Calculated properties

Q: What does PBE+D3(BJ) give for NiNbS4 (P-6m2)?
A: The computed electronic band gap is 0.00 eV.

Q: What does r²SCAN give for ordered Ba0.5Sr0.5TiO3 (Amm2, #38) (biaxial ε_∥ = +3%, (001) plane)?
A: The lowest optical-branch frequency at the BZ center (negative for an imaginary mode) is -229.2 cm-1, the average high-frequency dielectric constant is 5.312 and the directionally averaged long-wavelength refractive index is 2.305.
In experiments on Ba0.5Sr0.5TiO3 (alloy, Pm-3m), the electronic permittivity is 5.48 (298 K, square of refractive index, film deposited at 50% OMR, refractive index squared) and the refractive index is 1.97 (film, at 800 nm).

Task: estimate the r²SCAN result for Li6CS (P-6m2).
Answer: DOS within ~0.2 eV of E_F 0.091 states/eV per atom

Task: estimate the GGA-PBE result for HfTiO4 (P-4m2).
Answer: mean atomic volume 10.7 Å3/atom

Task: estimate the DFT-LDA result for the Au-Cu-Sn compound AuCuSn2 (P-31m, #162).
Answer: DOS within ~0.4 eV of E_F 0.343 states/eV per atom

Task: estimate the HSE06@PBE result for the lanthanum lutetium aluminum oxide LaLuAl2O6 (R32, #155) (+2% [0001] uniaxial strain).
Answer: computed electronic band gap 7.11 eV

Task: estimate the MACE-MPA-0 (machine-learned potential) result for the V-Ta compound VTa (Cmmm, #65).
Answer: lowest optical-branch frequency at the BZ center (negative for an imaginary mode) 142.1 cm-1

Q: What does GGA-PBEsol give for the lead titanium tin oxide Pb2TiSnO6 (Amm2, #38)?
A: The CBM effective mass is 0.35 m_e.

Task: estimate the r²SCAN result for the Ti-Mo-Co compound Ti3Mo3Co7 (R3m, #160) (biaxial ε_∥ = -0.75%, (11-20) plane).
Answer: a 4.682 Å, c lattice constant 25.21 Å, D_calc 8.727 g/cm³, mean nearest-neighbour distance 2.450 Å, minimum first-shell coordination distance d_min of Ti 2.542 Å and maximum distance from Ti to its first-shell neighbors 2.871 Å

Task: estimate the GGA-PBEsol result for Cs2LiSbI6 (Fm-3m, #225) (biaxial ε_∥ = -1.5%, (001) plane).
Answer: CBM effective mass 0.33 m_e

Q: What does MACE-MPA-0 (machine-learned potential) give for the lanthanum lead tin oxide La2PbSnO6 (R-3, #148) (+1.2% [11-20] uniaxial strain)?
A: The strain energy per atom is 0.868 meV per atom and the uniaxial tensile stress (negative in compression) is 1.399 GPa.

Task: estimate the GGA-PBEsol result for ordered BaZr0.5Ti0.5O3 (Fm-3m, #225) (+1.5% equibiaxial strain in (001), other strain components zero).
Answer: strain energy per atom 7.051 meV per atom and average in-plane stress (tensile positive) 5.712 GPa

Task: estimate the MACE-MPA-0 (machine-learned potential) result for InCuO (P2/c) (+4.5% uniaxial strain along [100], other dimensions held) (remark: doubtful: it relaxed to a cell whose proportions differ from the given one's by over 8%).
Answer: strain energy per atom 5.277 meV per atom and uniaxial tensile stress (negative in compression) 1.926 GPa

Task: estimate the r2SCAN+rVV10 result for Ta2O5 (Cmmm) (-0.5% biaxial strain in the (100) plane) (remark: doubtful).
Answer: CBM effective mass 0.42 m_e

Task: estimate the CHGNet 0.3.0 (machine-learned potential) result for RhCo (R-3m) (-1.5% biaxial strain in the (0001) plane).
Answer: strain energy per atom 7.486 meV per atom and average in-plane stress (tensile positive) -6.223 GPa

Q: What does GGA-PBEsol give for the potassium ruthenium tin oxide KRuSn2O6 (P4/mmm, #123)?
A: The mean atomic volume is 13.0 Å3/atom.

Task: estimate the GGA-PBE result for the molybdenum cobalt sulfide Mo2CoS4 (C2/m, #12).
Answer: DOS within ~0.2 eV of E_F 0.516 states/eV per atom

Q: What does MACE-MPA-0 (machine-learned potential) give for CdSiO3 (Pmn21) (at 2 GPa)?
A: The mean atomic volume is 12.8 Å3/atom.
Experimentally, CdSiO3 (P21/c) at ambient pressure has a volume of 12.62 Å³/atom (293 K, diffraction).

Task: estimate the r²SCAN result for aluminum arsenide (biaxial ε_∥ = -2%, (001) plane).
Answer: strain energy per atom 7.262 meV per atom and average in-plane stress (tensile positive) -2.568 GPa

Task: estimate the DFT-LDA result for Mg2ZnO3 (P-3m1) (+1.6% uniaxial strain along [1-100], other dimensions held) (remark: doubtful).
Answer: hole eff. mass (directional harmonic avg.) 1.177 m_e

Task: estimate the MACE-MPA-0 (machine-learned potential) result for the tungsten molybdenum silicide W2MoSi6 (C222, #21) (-1.5% [001] uniaxial strain) (remark: without LO-TO splitting).
Answer: highest phonon wavenumber at q = 0 (without LO–TO splitting) 452 cm-1

Q: What does SevenNet-0 (machine-learned potential) give for the ruthenium cobalt nickel silicide RuCo2Ni2Si10 (I4mm, #107) (biaxial ε_∥ = -1.5%, (001) plane)?
A: The mean atomic volume is 13.4 Å3/atom.

Q: What does r2SCAN+rVV10 give for MnSbS3 (R-3, #148)?
A: The hole eff. mass (directional harmonic avg.) is 1.053 m_e and the largest single-site spin moment (m_max) is 3.022 μB.

Task: estimate the GGA-PBE result for In2AlSb3 (Imm2) (on the lattice of Ga2AlSb3).
Answer: hole eff. mass (directional harmonic avg.) 0.133 m_e

Task: estimate the DFT-LDA result for the cobalt nickel germanide CoNi2Ge6 (I4/mmm, #139).
Answer: DOS within ~0.2 eV of E_F 0.346 states/eV per atom

Q: What does PBE+D3(BJ) give for hcp Cu (P63/mmc) (+1.6% biaxial strain in the (0001) plane)?
A: The DOS within ~0.2 eV of E_F is 0.321 states/eV per atom, the ⟨v_F⟩ is 9.937 10⁵ m/s and the strain energy per atom is 4.935 meV per atom.

Q: What does GGA-PBEsol give for tetramanganese nitride (Pm-3m, #221)?
A: The compression modulus is 245 GPa.

Task: estimate the DFT-LDA result for ordered W0.75Mo0.25Se0.5Te1.5 (Pm, #6) (biaxial ε_∥ = -1.5%, (001) plane).
Answer: DOS within ~0.4 eV of E_F 0.279 states/eV per atom

Q: What does PBE+D3(BJ) give for selenium (P3_121, #152) (biaxial ε_∥ = -1.5%, (0001) plane)?
A: The out-of-plane strain normal to (0001) is 0.849 %.

Q: What does r²SCAN give for Ga4SbAs3 (P-43m) (on the lattice of In4SbAs3)?
A: The isotropic shear modulus μ (Hill approximation) is 27.80 GPa, the isotropic Young's modulus in the Voigt–Reuss–Hill (VRH) scheme is 55.98 GPa, the elastic stiffness constant C11 is 51.65 GPa, the elastic stiffness constant C12 is 2.55 GPa, the elastic stiffness constant C44 is 30.20 GPa and the Poisson's ratio from the Hill-averaged bulk and shear moduli is 0.007.

Task: estimate the GGA-PBEsol result for FePtNi (Imm2) (on the lattice of FeCoNi).
Answer: net spin moment 0.96 Bohr magnetons per atom

Q: What does MACE-MPA-0 (machine-learned potential) give for the bismuth scandium aluminum oxide Bi2ScAlO6 (P4/mmm, #123)?
A: The isotropic shear modulus μ (Hill approximation) is 86.75 GPa, the isotropic Young's modulus in the Voigt–Reuss–Hill (VRH) scheme is 220.7 GPa, the elastic stiffness constant C11 is 283.2 GPa, the elastic stiffness constant C12 is 100.2 GPa, the elastic stiffness constant C13 is 100.8 GPa and the elastic stiffness constant C33 is 281.9 GPa.